We ran LDA on NaCuH2O2 (P-4m2) (remark: doubtful) and found that its average DOS within approximately ±0.2 eV of the Fermi level is 0.091 states/eV per atom.
We ran r2SCAN+D3(BJ) on CuI (P3m1) (-1% biaxial strain in the (0001) plane) and found that its strain perpendicular to the (0001) plane is 0.361 %.
When ReO3-type WO3 is calculated with LAK, the average volume per atom is 13.9 Å³/atom. When WO3 (P21/c) is measured, the volume is 13.24 Å³/atom (diffraction).
We ran optB88-vdW on WVSeTe3 (P3m1) (+2.4% biaxial strain in the (0001) plane, other dimensions held) and found that its average DOS within approximately ±0.2 eV of the Fermi level is 0.142 states/eV per atom, its spin polarization near the Fermi level is -45.69 % and its maximum local spin moment is 1.045 μB.